Computed values

Within WC, rhombohedral CdAlSbS (No. 160) is found to have a computed direct gap Eg,dir of 0.165 eV. monoclinic Ag2ZnSiS3Se (No. 8) was studied in DSH, where its computed direct gap Eg,dir equals 2.410 eV. Within SCAN, tetragonal OsGa3 (No. 136) is found to have a computed direct gap Eg,dir of 1.063 eV. Within evGW@r²SCAN, rhombohedral BaMg2Sb2O8 (No. 148) (constrained to the BaMg2As2O8 lattice) is found to have a computed direct gap Eg,dir of 5.474 eV. Within DFT-HSE06, trigonal Zn4SSe2Te (No. 156) is found to have a computed direct gap Eg,dir of 1.378 eV. Within DFT-HSE06, orthorhombic MgSn2S2Se (No. 71) is found to have a computed direct gap Eg,dir of 1.173 eV. Within HSEsol, beta-gallium sesquioxide (No. 12) (-1.5% (001) biaxial strain) is found to have a computed direct gap Eg,dir of 4.224 eV. Experimentally, unstrained Ga2O3 (β, C2/m) has a smallest direct gap of 4.9 eV (ARPES). Within DFT-HSE06, trigonal LiInTe2 (lithium indium ditelluride) (No. 164) (at 4 gigapascals) is found to have a computed direct gap Eg,dir of 1.617 eV. Experimentally, LiInTe2 (chalcopyrite, I-42d) at ambient pressure has a band gap of 1.46 eV. Within DFT-HSE06, orthorhombic Mg2GeZnO4 (No. 25) (constrained to the Mg2SnZnO4 lattice) is found to have a computed direct gap Eg,dir of 3.159 eV. Within DD-RSH-CAM, cubic BeZn3S4 (No. 215) is found to have a computed direct gap Eg,dir of 4.681 eV. orthorhombic AuS2Cl (No. 20) (constrained to the AuS2Br lattice) was studied in BEEF-vdW, where its computed direct gap Eg,dir equals 1.304 eV. monoclinic IrSiS (No. 14) was studied in DFT-HSE06, where its computed direct gap Eg,dir equals 2.034 eV. Within DD-r²SCANH, orthorhombic Ba2MgP2 (No. 36) is found to have a computed direct gap Eg,dir of 2.106 eV. orthorhombic ScGaAl2N4 (No. 25) (+4.5% (001) biaxial strain, out-of-plane dimension fixed) was studied in WC, where its computed direct gap Eg,dir equals 2.610 eV. Within B3PW91, tetragonal B7NP6 (No. 119) (-1.2% [001] uniaxial strain) is found to have a computed direct gap Eg,dir of 1.759 eV. wurtzite indium monoarsenide (No. 186) was studied in DFT-r2SCAN (remark: doubtful: the gap is so narrow that the bands may be crossed or inverted), where its computed direct gap Eg,dir equals 0.133 eV. Experimentally, InAs (wurtzite, P63mc) has a band gap of 0.44 eV (nanostructure, 300 K, polarized photocurrent spectroscopy).